Simulation summary

| compound | space group | system | functional | remark | cell volume per atom [Å3/atom] | lab value |
|---|---|---|---|---|---|---|
| AlWO₄ | No. 12 | - | PET-OMat-S+D3(BJ) (machine-learned potential) | doubtful | 10.4 | volume 9.78 Å³/atom (diffraction) |
| Sc₂MgO | No. 160 | - | PBEsol | - | 17.0 | - |
| HgMg3Te4 | Amm2 | +2% uniaxial strain along [001] | r2SCAN+D4 | - | 33.9 | - |
| SrAu2MgSn | I-4m2 | - | PET-MAD-S 1.6 (machine-learned potential) | - | 24.1 | - |
| InNiPdCd | No. 216 | - | r2SCAN | - | 16.1 | - |
| Cu2Sb-type MnGeAl | P4/nmm | - | HSE12 | - | 14.5 | volume 15.15 Å³/atom (diffraction) |
| Fe₆Mo₂CrSi₃ | No. 71 | - | SevenNet-0 (machine-learned potential) | doubtful: it relaxed to a cell whose proportions differ from the given one's by over 8% | 11.5 | - |
| SnV₂ | No. 139 | -2% biaxial strain in the (100) plane | r2SCAN+SOC | - | 15.4 | - |